Crystal, Space group, Case, expt., Functional, Remark, Result
Pt_5/Gr, -, "most stable configuration found, no reaction with the surface", -, PBEsol, the same calculation in r2SCAN+rVV10 missed its lab check; the program warned about an electronic state, "E_bind per atom, free-atom reference (positive = stable) 3.86 eV"
aqueous Al-O scission with HF as the etching species (Al(OH)F(H2O)-OAl(OH)2(H2O) cluster for Al2O3), -, "with 3 extra explicit water molecules and 1 M etchant, route where the new group first attaches to the metal", -, PBE0-D3(BJ)/SMD//B3LYP-D4, "this method missed its lab check; includes the metal's uptake of water; the metal may hold too few waters; forms with a further bridge, which can be much lower, were left out", "Gibbs free energy of association of the separated reactants into the reactant complex at 25 °C -31.9 kJ mol⁻¹; free energy of TS1 (Al–F formation with H transfer) relative to the isolated reactants at 25 °C 23.3 kJ mol⁻¹; Gibbs free energy of the intermediate (bond intact, new non-water ligand on the metal) relative to the separated reactants at 25 °C -63.4 kJ mol⁻¹; free energy of the second transition state (Al–O bond breaking) relative to the isolated reactants at 25 °C -16.2 kJ mol⁻¹; ΔG of the product complex vs. separated reactants (25 °C) -47.6 kJ mol⁻¹"
"model native oxide of Mo: a-MoO3, 4.1 OH nm⁻²", -, "tetrakis(ethylmethylamido)hafnium adsorbed, lateral cell area 1.46 nm², under 10 Pa of gas", -, transition-state theory on optB88-vdW//r2SCAN+rVV10, not checked against measurements; an electron probably moves on adsorption; one patch of a glass that a learned potential made, "common logarithm of the fraction of sites occupied by the intact molecule at equilibrium at 250 °C, disregarding reactions 0.0"
amorphous In-Ga-Zn-O (In:Ga:Zn = 1:3:2), -, "Ga atom (bonded to 5 O; 3.87 Å from the defect) at interstitial H (charge +1; as a hydroxyl; nearest metals Zn at 2.4 Å, Zn at 2.5 Å, Ga at 2.6 Å, Zn at 2.7 Å and In at 2.7 Å)", -, LAK on r2SCAN geometries, such values missed their lab check; a learned potential made the glass, ⁷¹Ga quadrupole coupling C_Q (eQV_zz/h) -19.8 MHz
the gas-phase dissociation TaF5(NHMe2) → TaF4(NHMe2) + F, -, -, -, ωB97M-V//ωB97X-D3(BJ), not checked against measurements, BDE(0 K) 6.28 eV
wurtzite AlN, P63mc, "B on Al's site, charge +1, spin 1/2, about Cs symmetry, nucleus: Al with 4 N at 1.88 to 1.90 Å, 4.62 Å from the atom with the most spin, mean of 2 alike", -, HSE06, the isotropic part lacks core polarization, ²⁷Al isotropic hyperfine coupling constant 3.49 MHz; ²⁷Al dipolar hyperfine coupling b (A∥ = a_iso + 2b) 1.10 MHz
pristine monoclinic HfO2(001), -, "etch step PF3(g) → F (on 2 Hf) + PF2 (on 1 Hf and 1 O) (PF3 breaking its P-F bond), lateral cell area of 1.06 nm²", -, HSE06-D3(BJ)//r2SCAN+rVV10, "not checked against measurements; the surface is metastable, as it has a lower form", energy barrier from the adsorbed state 0.05 eV; transition-state energy vs. reactants at infinite separation -0.71 eV; energy barrier for the back reaction 2.51 eV; overall energy barrier (largest energy rise from any state to any later state) 0.05 eV
perovskite SrTiO3 with 1 In for Ti and 1 Ta for Ti in 8 formula units, -, "lowest arrangement found, stress-free, space group Cm, pseudocubic axes a ≤ b ≤ c", -, LDA, not checked against measurements; functionals give different space groups, lattice parameter a 3.893 Å; b 3.899 Å; lattice parameter c 3.899 Å; V_cell/Z 59.18 Å³; average inter-octahedral bond angle at the shared anions 166.5 °; maximum deviation from 90° of the angles between lattice vectors 0.3 °
amorphous SiO2 with a surface OH density of 4.1 nm⁻², -, "band of the Si-O stretch of OH bonded to Si (mixed with the motion of the slab's own bonds; bend of OH bonded to Si; the lower in wavenumber of 2 such; one mode per cell) at the reacting site after the step O-H* + SiH3(NiPr2) → O-SiH3* + HNiPr2, lateral cell size 1.5 nm²", -, r2SCAN+rVV10, "one small patch, and a learned potential made the glass; the product may have lower forms", d_avg of the bonds involved in the stretching mode 1.632 Å; bond-parallel Cartesian force constant k∥ between the two bonded atoms 25.8 eV/Å²; participation of the named motion in the band 50 %
LaScO3 in its perovskite form, -, "(111) layer, 0% equibiaxial strain, P21/c monodomain, pc axes a ≤ b ≤ c, constant-strain conditions at 0 K", -, LDA, not checked against measurements; functionals give different space groups, smallest eigenvalue of the static dielectric tensor 28.8; principal static dielectric constant ε2 (ε1 ≤ ε2 ≤ ε3) 30.7; ε_static (largest eigenvalue) 31.5
CuAu-I ordered In0.5Ga0.5As, -, "substitutional Pt on the Ga site, net spin moment: 0 μB for charge +1, 1 μB for charge 0", -, HSE06, the spin is unsure, charge-state transition level (0/+) referenced to the VBM 0.16 eV; charge-state transition level (0/+) under the CBM 0.47 eV
I3 Pt1, C2/c, -, -, RPBE//rev-vdW-DF2, not checked against measurements, "ΔHf(298 K) from Pt(s) and I2(g, 1 bar), harmonic approximation -0.104 eV per atom"
Al1 Si1 Y1, Cmcm, "r2SCAN cell and atomic positions, with b > c > a", -, LAK + Boltzmann transport with a constant relaxation time, the same calculation in r2SCAN missed its lab check on Hall coefficients for a constant mean free path; the mean Hall coefficient's sign depends on the scattering that is assumed; so anisotropic that a polycrystal's value can lie far from the mean, "295 K ordinary Hall coeff. (low field, B along a, − for electrons, + for holes) -2.28 ×10⁻¹⁰ m³/C; ordinary Hall coefficient R0 at 295 K in a weak field parallel to b (negative for electron-like carriers) -3.37 ×10⁻¹⁰ m³/C; initial slope dρ_H/dB of the ordinary Hall resistivity at 295 K for B ∥ c (negative if electron-like) 4.08 ×10⁻¹⁰ m³/C; direction-averaged initial slope dρ_H/dB of the ordinary Hall resistivity at 295 K (negative if electron-like) -0.523 ×10⁻¹⁰ m³/C"
beta-SiC, -, "carbon divacancy, 3C polytype, charge +1, spin 1/2, about Cs symmetry, nucleus: Si with 2 C at 2.02 Å and 3 Si at 2.38 to 2.63 Å, 2.63 Å from the atom with the most spin", -, r2SCAN on HSE06 geometries, -, ∫(ρ↑ − ρ↓) dV over the atom's Voronoi cell 0.097 electrons
aqueous-phase oxidation of SiH2F-SiH3 (a model cluster for silicon) by HO2⁻ at the Si-Si bond, -, "1 M etchant, 3 extra explicit solvent waters, competing path to the lowest found, oxidation in multiple steps", -, LC-ωPBE-D3(BJ)/SMD//B3LYP-D4, "this method missed its lab check; rough, as a constrained structure stands in for a saddle", Gibbs free energy of activation ΔG‡ at 25 °C for the greatest climb from the reactants or any previously reached minimum 52.2 kJ mol⁻¹
Ni1 Si1, Pnma, substitutional Sn on the Si site, -, RPBE, not checked against measurements, "formation energy relative to the most stable Sn site in the extreme Ni-rich limit, where a native defect has zero formation energy 0.00 eV; formation energy relative to the most stable Sn site in the extreme Si-rich limit, where a native defect has zero formation energy 0.00 eV; E_f − E_f,min for Sn sites at mid-range chemical potentials 0.00 eV"
TiN, Fm-3m, in hydrostatic tension, -, PBEsol, past the first instability in r2SCAN, hydrostatic stress σh (tension positive) at 6% average linear strain 36.1 GPa; hydrostatic stress σh (tension positive) at 8% average linear strain 42.3 GPa; hydrostatic stress σh (tension positive) at 10% average linear strain 46.4 GPa; hydrostatic stress σh (tension positive) at 12% average linear strain 49.0 GPa; hydrostatic stress σh (tension positive) at 14% average linear strain 50.5 GPa; hydrostatic stress σh (tension positive) at 16% average linear strain 51.0 GPa
Sr-doped rutile TiO2 with 1 Sr replacing Ti and 1 O vacancy per 16 formula units, -, "energetically preferred among the configurations studied, no residual stress, space group No. 8 (Cm), a ≤ b (ideal rutile host axes), monodomain at 0 K with strain held fixed", -, PBEsol, "the same calculation in r2SCAN+rVV10 missed its lab check; the rutile cell is partly reconstructed; the rutile cell can't hold a distortion that may lower it; the field probably drives it into or near another form; the cell is polar, so this may be a frozen ferroelectric's response; undoped rutile TiO2 comes out much too soft", "c-axis large-signal dielectric constant κ for a ±1 MV/cm field swing 230; ΔPc at 1 MV/cm (E ∥ c, stiffer sense) 12.96 μC cm⁻²; stored energy density at 1 MV/cm along c (stiffer field polarity) 6.01 J/cm³; polarization change ΔP from 0 to 1 MV/cm along the softer of the ±c directions 27.68 μC cm⁻²; stored energy density at 1 MV/cm along c (softer field polarity) 14.06 J/cm³"
"SiH2F* → SiH2* + F* on C49 TiSi2(021) (Si-terminated, a < c < b setting)", -, -, -, rev-vdW-DF2, -, "d(F–Si) at the transition state for the bond being cleaved 1.80 Å; imaginary frequency of the transition state (magnitude, rigid slab) 117 cm⁻¹; net atomic Bader charges summed over the adsorbate in the transition state -0.66 e; zero-point energy correction to the forward activation energy -0.03 eV"
"InGaZnO4 (amorphous, low density, 4.75 g/cm³)", -, "In atom (neighbours O at 2.11, 2.11 and 2.14 Å; nearest metal Zn at 3.33 Å; 2.36 Å from the defect) with the most spin in its sphere at an O vacancy (charge +1; the missing O was bonded to 1 In, 1 Ga and 2 Zn; nearest metals Zn at 2.1 Å, Ga at 2.2 Å, In at 2.4 Å, Zn at 2.9 Å and Zn at 2.9 Å)", -, HSE06 on r2SCAN geometries, a learned potential made the glass; this form is never the stable one in HSE06, s-channel spin population in the atom's projector augmented-wave sphere 0.245 electrons; l = 1 projected spin population in the atom's PAW augmentation sphere 0.095 electrons; local d spin magnetization in the PAW sphere 0.002 electrons
gas-phase dissociation InMe2(NHMe) → InMe(NHMe) + CH3, -, -, -, ωB97M-V//ωB97X-D3(BJ), not checked against measurements, BDE(0 K) 2.76 eV
"Sn(OH)3-NHSn(OH)3 + OH⁻ reaction in water (Sn–N cleavage, cluster model of an oxidized Sn nitride surface)", -, "extra explicit H2O: 3, etchant: 1 mol/L, reaction type: hydrolysis", -, B3LYP-D4/C-PCM, "this method missed its lab check; the metal has fewer neighbors than in many solids, so may react far more easily than its film; the metal may hold too few waters; ωB97M-V's barriers on metals are below measured ones; forms with a further bridge, which can be much lower, were left out", Gibbs free energy increase at 25 °C between the two points that define the ωB97M-V barrier 53.6 kJ mol⁻¹
B1-phase Al0.67Sc0.33N with Ti occupying 6.25% of the cation sites and 2.08% of the cation sites vacant for charge compensation, -, "zero stress, one Al28Sc16Ti3N48 special quasirandom structure (SQS)", -, r2SCAN+rVV10, -, mean net Bader charge of Al 2.52 e; mean net Bader charge of Sc 1.89 e; mean net Bader charge of Ti 2.08 e; mean net Bader charge of N -2.23 e
SiCl3CH3* → SiCl2CH3* + Cl* on Co/Si-terminated CoSi(100), -, -, -, harmonic transition-state theory on optB88-vdW//rev-vdW-DF2, the same calculation in rev-vdW-DF2 missed its lab check on barriers; DFT didn't follow the whole path, "log10 of the site-normalized backward rate constant in s⁻¹ at unit coverages, 300 °C 1.5; log10 of the reactive sticking probability at 300 °C -0.9"
the Σ37 (43-70) twin boundary in WC-type TaN, -, -, -, RPBE, not checked against measurements, interfacial work of separation 3.52 J/m²
aqueous reaction HOOCCOOH + In(OH)2(OGa(OH)2(H2O))(H2O) → In(OH)2(OC(O)(C(O)(OH)))(H2O) + Ga(OH)3(H2O), -, "1 M undissociated species in pure water, implicit solvent only", -, ωB97M-V/SMD//B3LYP-D4, checked against only a few measurements, ΔG of reaction (25 °C) -7.5 kJ mol⁻¹; change in electronic energy on reaction 9.7 kJ mol⁻¹
Si(ads) on Mo(110) predosed with Br to 6.2 atoms per nm², -, simulation cell of 1.12 nm² in the surface plane, -, rev-vdW-DF2, -, net QTAIM charge on the adsorbate -0.21 e; work-function difference between the surface with and without the adsorbate 0.11 eV; highest adsorbate normal-mode frequency (harmonic approximation) 302 cm⁻¹
α-Al2O3, -, "substitutional Si on the Al site paired with an O vacancy defect, charge 0, spin 1/2, about C1 symmetry, nucleus: Al with 5 O at 1.87 to 2.05 Å, 3.11 Å from the atom with the most spin", -, PBEsol on HSE06 geometries, this charge is never the stable one, ²⁷Al CQ 4.67 MHz; ∫(ρ↑ − ρ↓) dV over the atom's Voronoi cell 0.198 electrons
the 180° domain wall on (10-10) in wurtzite AlP, -, "the zigzag inversion boundary IDB*, at -3% biaxial strain across the polar axis", -, HSE06 on r2SCAN+rVV10 geometries, not checked against measurements; small changes of the gap are unreliable, "theoretical VBM–CBM gap (of a single domain, on the supercell's k-mesh) 2.57 eV; theoretical VBM–CBM gap (with the walls, on the supercell's k-mesh) 2.63 eV; valence-band edge shift with respect to the single domain -0.02 eV; conduction band edge energy referenced to the single-domain conduction band edge 0.05 eV"
amorphous In-Ga-Zn-O (In:Ga:Zn = 2:1:1), -, "O atom (bonded to 1 In, 1 Ga and 2 Zn; 2.94 Å from the defect) at an O vacancy holding one H (charge +1; as H on metal; the missing O was bonded to 3 In and 1 Zn; nearest metals Zn at 1.9 Å, In at 2.1 Å, In at 2.5 Å, In at 2.6 Å and Zn at 3.5 Å)", -, HSE06 on r2SCAN geometries, such values missed their lab check; a learned potential made the glass, C_Q(¹⁷O) 2.88 MHz
W2CoB2, Immm, -, "a = 3.177 Å (quoted experimental cell, on the paper's own axes)", r2SCAN, -, lattice parameter a 3.1673 Å; b 4.5396 Å; lattice parameter c 7.0655 Å
free pair of neutral xenon and bismuth atoms, -, "lowest state found, referenced to the free atoms", -, scalar-relativistic LDA, "not checked against measurements; lacks spin-orbit coupling, which matters here", interatomic potential at 2 Å 9.998 eV; interatomic potential at 2.2 Å 4.821 eV; interatomic potential at 2.4 Å 2.325 eV; interatomic potential at 2.6 Å 1.206 eV; interatomic potential at 2.8 Å 0.779 eV; interatomic potential at 3 Å 0.455 eV